1. Y5O7 in C2/m: HISS theoretical band gap 0.00 eV
2. WS3 in P-1: HSE12s theoretical band gap 0.00 eV
3. In2Al3N5 in C2/m, +1% biaxial strain in the (001) plane: GW (G₀W₀@r2SCAN) theoretical band gap 3.17 eV
4. Ti3SnO8 in P2, -0.75% uniaxial strain along [100]: DFT (r2SCAN) theoretical band gap 2.81 eV
5. Cs2AgAuCl5F in Fmm2: ωB97X theoretical band gap 6.58 eV
6. CsCu2P in I41/amd, at 1 GPa: AK13 theoretical band gap 1.73 eV
7. LiNbO3-type magnesium titanium trioxide in R3c, +1% biaxial strain in the (0001) plane: DD-RSH-CAM theoretical band gap 6.63 eV; vs experimental value: unstrained MgTiO3 (geikielite, R-3): band gap = 3.7 eV
8. Ca4ZnO5 in I4: N12-SX theoretical band gap 4.89 eV
9. Co3CuNi4 in Cm, +1.5% biaxial strain in the (001) plane: DFT (r2SCAN) theoretical band gap 0.00 eV
10. cubic perovskite strontium titanium oxide: GW (G₀W₀@r2SCAN) theoretical band gap 3.48 eV; vs experimental value: band gap = 3.3 eV (perovskite)
11. MgTaRuCu in P42/mmc: DFT (r2SCAN) theoretical band gap 0.00 eV
12. Mg6MnAs2 in P-62m, P-62m order with 50% unlike pairs: DFT (r2SCAN) theoretical band gap 0.00 eV
13. U2IrC2 in I4/mmm: PBEsol+SOC theoretical band gap 0.00 eV
14. bismuth orthoniobate in Cmc21: WC theoretical band gap 2.32 eV; vs experimental value: BiNbO4 (phase not stated): band gap = 2.6 eV
15. sulfur(IV) oxide in Aea2, at 2 GPa: DD-r2SCANH theoretical band gap 6.17 eV
16. Au2N4TeSe in P-1, P-1 order with 100% unlike pairs: HSE06+D3 theoretical band gap 1.62 eV
17. IrAsTe in Pca21: hybrid DFT (HSE06) theoretical band gap 1.42 eV
18. Hg7Cu in I4/mmm: hybrid DFT (HSE06) theoretical band gap 0.00 eV
19. C5H5ClIN in P21/m, -0.75% uniaxial strain along [001]: HSE06+D3 theoretical band gap 3.07 eV
20. YRuPO in P4/nmm, +0.5% biaxial strain in the (001) plane: hybrid DFT (HSE06) theoretical band gap 0.00 eV
21. MgCd5S3Te3 in P3m1, on the lattice of MgZn5S3Te3: TPSSh theoretical band gap 0.91 eV
22. β-Si3N4 in P63/m, -1.6% uniaxial strain along [0001]: HSE06@PBE theoretical band gap 5.97 eV; vs experimental value: unstrained Si3N4 (amorphous): band gap = 5.0 eV (stoichiometric)
23. tantalum(IV) selenide in R-3m, +2.4% uniaxial strain along [1-100]: HSE06+D3(BJ) theoretical band gap 0.00 eV; vs experimental value: unstrained TaSe2 (phase not stated): band gap = 0 eV (a metal, no gap)
24. TaNb2VO10 in Cm, at 6 GPa: DFT-PBEsol theoretical band gap 1.39 eV